Simulation summary

At the LDA level, Fe1 O2 Sr1 (#123) shows a net magnetic moment μ of 0.64 Bohr magnetons per atom. As measured, LaAlO3 (R-3c) has a band gap of 5.6 eV (single crystal, optical measurement). At the optB88-vdW level, LaAlO3 (Imma) shows a theoretical direct gap E$_g$,dir of 3.847 eV. According to LDA, Al2 O6 Sr1 Zr1 (#121) (at 2.5 gigapascals) has a directional harmonic mean hole mass ⟨1/m$_h$*⟩⁻¹ of 0.974 m_0. According to SevenNet-l3i5 (machine-learned potential), Ge1 O6 Si2 (#5) (biaxially strained by +1.2% in the (001) plane) has an energy difference ΔE with respect to the unstrained lattice of 0.884 meV atom⁻¹ and a half-trace of the in-plane stress tensor (compression negative) of 0.854 GPa. At the PBEsol level, Fe1 O4 Ti1 (#21) shows a longest Ti bond length in the first coordination shell of 1.989 Å. At the AM05 level, Cu3SbS4 (I-43m) (on the lattice of Na3SbS4) shows a DOS within ~0.2 eV of E$_F$ of 0.720 states/eV per atom. When NbP (I41md) is measured, the bulk modulus is 207 GPa (synchrotron XRD in a diamond anvil cell). At the PBEsol level, NbP (niobium monophosphide) (#225) shows a bulk modulus K of 186 GPa. At the LAK level, Nb1 O8 Ti1 V2 (#35) shows a DOS within ~0.4 eV of E$_F$ of 0.238 states/eV per atom, a DOS spin polarization near E$_F$ of 99.80 % and a largest on-site spin moment of 1.466 μ_B. At the r2SCAN level, MnIrCoNi5 (Pmmm) shows a DOS within ~0.2 eV of E$_F$ of 0.648 states/eV per atom, a DOS spin polarization near E$_F$ of -45.03 % and a largest on-site spin moment of 3.661 μ_B. As measured, Ni0.75Pd0.25 (alloy, Fm-3m) at ambient pressure has a saturation moment per atom of 0.59 μB. At the r2SCAN level, Ni3Pd (Fm-3m) (at 7.5 GPa) shows a net magnetic moment μ of 0.59 Bohr magnetons per atom. At the PBEsol level, In3Li5O4 (Pm) (at 4 GPa) shows a volume per atom of 12.8 Å³ per atom. As measured, AuIn2 (Fm-3m) has a = 6.51 Å (CaF2 type). According to PBEsol, fluorite-type AuIn$_2$ has a mean NN distance of 2.824 Å, a unit cell dimension a of 6.522 Å and a mean In-site bond distance (CN = 4) of 2.824 Å.